DFT results

In2GaAlO6 in P-6m2 (+1.6% biaxial strain in the (0001) plane) was studied in PBEsol (remark: without LO-TO splitting), where its top zone-centre optical mode equals 728 cm^-1.

Within HSE06, Cu2Ga2SeTe3 in C2 (remark: without LO-TO splitting) is found to have a top zone-centre optical mode of 227 cm^-1.

SrCaNBr in R-3m was studied in PBEsol (remark: without LO-TO splitting), where its top zone-centre optical mode equals 464 cm^-1.

C3MoSi2 in No. 44 was studied in HSE06 (remark: without LO-TO splitting), where its top zone-centre optical mode equals 816 cm^-1.

Within r²SCAN, PtTa7 in No. 139 (remark: without LO-TO splitting) is found to have a top zone-centre optical mode of 190 cm^-1.

In the lab, AlN (F-43m) shows a highest zone-centre phonon of 646 cm⁻¹ (film, infrared spectroscopic ellipsometry). aluminum nitride in No. 136 (+1% biaxial strain in the (110) plane) was studied in PBEsol (remark: without LO-TO splitting), where its top zone-centre optical mode equals 792 cm^-1.

HfPdRhSn in No. 216 was studied in SevenNet-0 (machine-learned potential) (remark: without LO-TO splitting), where its top zone-centre optical mode equals 133 cm^-1.

Within PBEsol, Mg4S4SeTeZn2 in No. 8 (+3% shear strain between [001] and [010]) (remark: without LO-TO splitting) is found to have a top zone-centre optical mode of 350 cm^-1.

Within MEAM (force field), Co5Pd in P-3m1 (remark: without LO-TO splitting) is found to have a top zone-centre optical mode of 314 cm^-1.

Within HSE06, MgCd7SSe7 in P3m1 (-1.5% biaxial strain in the (0001) plane) (remark: without LO-TO splitting) is found to have a top zone-centre optical mode of 311 cm^-1.

Al3GaNb2 in No. 166 was studied in HSE06 (remark: without LO-TO splitting), where its top zone-centre optical mode equals 539 cm^-1.

Hg5Se4Te in R3m was studied in Stillinger-Weber (force field) (remark: without LO-TO splitting), where its top zone-centre optical mode equals 213 cm^-1.

Experimentally, Cs2TeCl6 (Fm-3m) has a highest zone-centre phonon of 286 cm⁻¹ (powder, Raman). vacancy-ordered double perovskite cesium tellurium chloride in No. 225 was studied in r²SCAN (remark: without LO-TO splitting), where its top zone-centre optical mode equals 282 cm^-1.

CsCl-type LaIn in Pm-3m was studied in MACE-MPA-0 (machine-learned potential) (remark: without LO-TO splitting), where its top zone-centre optical mode equals 110 cm^-1.

As measured, unstrained C (P63/mmc) has a highest zone-centre phonon of 1338 cm⁻¹ (polycrystal, UV Raman). graphite (carbon) in No. 194 (+2% uniaxial strain along [1-100]) was studied in vdW-DF3-opt1 (remark: doubtful; without LO-TO splitting), where its top zone-centre optical mode equals 1556 cm^-1.

Cd2ZnSeTe2 in I-4m2 (+3.6% shear strain between [001] and [100]) was studied in r²SCAN (remark: without LO-TO splitting), where its top zone-centre optical mode equals 185 cm^-1.

Within PBEsol, AsCl6K2Tl in No. 146 (+0.8% biaxial strain in the (11-20) plane) (remark: without LO-TO splitting) is found to have a top zone-centre optical mode of 254 cm^-1.

Within r²SCAN, B2MnTi2 in No. 65 (remark: without LO-TO splitting) is found to have a top zone-centre optical mode of 807 cm^-1.

When LiO (P63/mmc) is measured, the highest zone-centre phonon is 790 cm⁻¹ (powder, Raman). Within LDA, hexagonal lithium peroxide (remark: without LO-TO splitting) is found to have a top zone-centre optical mode of 850 cm^-1.

hexagonal GeMn3 (+0.8% biaxial strain in the (0001) plane) was studied in r²SCAN (remark: without LO-TO splitting), where its top zone-centre optical mode equals 266 cm^-1.

Within PBEsol, CsKNa2Se2 in No. 99 (remark: without LO-TO splitting) is found to have a top zone-centre optical mode of 195 cm^-1.

Within PBEsol, rhombohedral lanthanum gallate (remark: without LO-TO splitting) is found to have a top zone-centre optical mode of 696 cm^-1.

InIr2Zr in No. 47 was studied in PBEsol (remark: without LO-TO splitting), where its top zone-centre optical mode equals 254 cm^-1.

CB4Cl6O in R3m was studied in LDA (remark: without LO-TO splitting), where its top zone-centre optical mode equals 2171 cm^-1.

CuMgYZn in No. 216 (on the lattice of MgScCuZn) was studied in HISS (remark: without LO-TO splitting), where its top zone-centre optical mode equals 271 cm^-1.

CuHfNiSi2 in No. 119 was studied in r²SCAN (remark: without LO-TO splitting), where its top zone-centre optical mode equals 528 cm^-1.

FInO3Se in No. 11 was studied in SevenNet-l3i5 (machine-learned potential) (remark: without LO-TO splitting), where its top zone-centre optical mode equals 812 cm^-1.

Within MACE-MPA-0 (machine-learned potential), Mg2S3TeZn2 in No. 38 (remark: without LO-TO splitting) is found to have a top zone-centre optical mode of 349 cm^-1.

Within PBEsol, cesium hexachloroniobate(V) in No. 148 (remark: without LO-TO splitting) is found to have a top zone-centre optical mode of 360 cm^-1.

Within r²SCAN, BaCu2Se2 in No. 164 (remark: without LO-TO splitting) is found to have a top zone-centre optical mode of 184 cm^-1.

Within r²SCAN, Hg2Mg3Te5 in No. 160 (at 1 GPa) (remark: without LO-TO splitting) is found to have a top zone-centre optical mode of 279 cm^-1.

Within r²SCAN, MoSi2-type Au2Al in I4/mmm (+3% biaxial strain in the (110) plane) (remark: without LO-TO splitting) is found to have a top zone-centre optical mode of 243 cm^-1.